* As7 Cr1 S8 Si8 in P1, no. 1: r2SCAN+rVV10 (remark: the magnetic order is undecided) largest site-resolved magnetic moment 3.16 Bohr magnetons, net magnetization 0.07 T, energy advantage of parallel spin alignment over the best alternative arrangement -1 meV per magnetic atom
* Fe2 Ge3 Mn3 in P63/mcm, no. 193: DFT (r2SCAN) largest site-resolved magnetic moment 3.45 Bohr magnetons, net magnetization 1.55 T, absolute value of the spin polarization at EF 34 %, energy advantage of parallel spin alignment over the best alternative arrangement 34 meV per magnetic atom
* VMn2Al5 in I4/mmm: DFT (r2SCAN) largest site-resolved magnetic moment 2.80 Bohr magnetons, net magnetization 0.48 T, absolute value of the spin polarization at EF 47 %, energy advantage of parallel spin alignment over the best alternative arrangement 31 meV per magnetic atom
* FeB4 in Pnnm: r2SCAN+rVV10 (remark: the magnetic order is undecided) largest site-resolved magnetic moment 0.13 Bohr magnetons, net magnetization 0.06 T, absolute value of the spin polarization at EF 57 %, energy advantage of parallel spin alignment over the best alternative arrangement 2 meV per magnetic atom
* rhombohedral lanthanum nickel manganese oxide: hybrid DFT (HSE06) largest site-resolved magnetic moment 2.68 Bohr magnetons, net magnetization 0.51 T, energy advantage of parallel spin alignment over the best alternative arrangement 24 meV per magnetic atom [observed: La2NiMnO6 (P21/c): saturation moment per atom 0.42 μB (polycrystal, magnetization at 5 K); La2NiMnO6 (double perovskite): ordered moment 3 μB (ceramic, for Mn, neutron diffraction)]
* S2 Se2 V1 W1 in P-6m2, no. 187: DFT (r2SCAN) (remark: the magnetic order is undecided) largest site-resolved magnetic moment 1.00 Bohr magnetons, net magnetization 0.10 T, energy advantage of parallel spin alignment over the best alternative arrangement 0.0 meV per magnetic atom
* Fe3Al3Sn2 in P-1: DFT (r2SCAN) largest site-resolved magnetic moment 2.22 Bohr magnetons, net magnetization 0.00 T, absolute value of the spin polarization at EF 0.00 %, energy advantage of parallel spin alignment over the best alternative arrangement -41 meV per magnetic atom
* Ag2 Co1 O5 in C2/c, no. 15: DFT (r2SCAN) largest site-resolved magnetic moment 0.85 Bohr magnetons, net magnetization 0.00 T, absolute value of the spin polarization at EF 0.00 %, energy advantage of parallel spin alignment over the best alternative arrangement -41 meV per magnetic atom
* Al1 V4 W3 in Pmmm, no. 47: DFT (r2SCAN) (remark: the magnetic order is undecided) largest site-resolved magnetic moment 0.37 Bohr magnetons, net magnetization 0.00 T, absolute value of the spin polarization at EF 0.00 %, energy advantage of parallel spin alignment over the best alternative arrangement -1 meV per magnetic atom
* MnCoRu14 in P4/mmm: DFT (r2SCAN) largest site-resolved magnetic moment 3.22 Bohr magnetons, net magnetization 0.00 T, absolute value of the spin polarization at EF 0.00 %, energy advantage of parallel spin alignment over the best alternative arrangement -14 meV per magnetic atom
* Sm3Fe2Ge7 in Cmmm: DFT (r2SCAN) (remark: 4f moments left out) largest site-resolved magnetic moment 1.73 Bohr magnetons, net magnetization 0.00 T, absolute value of the spin polarization at EF 0.00 %, energy advantage of parallel spin alignment over the best alternative arrangement -23 meV per magnetic atom
* Ca3 Li1 O6 Os1 in R-3c, no. 167: DFT (r2SCAN) largest site-resolved magnetic moment 1.31 Bohr magnetons, net magnetization 0.00 T, energy advantage of parallel spin alignment over the best alternative arrangement -50 meV per magnetic atom [observed: ordered moment 2.2 μB (for Os, neutron powder diffraction)]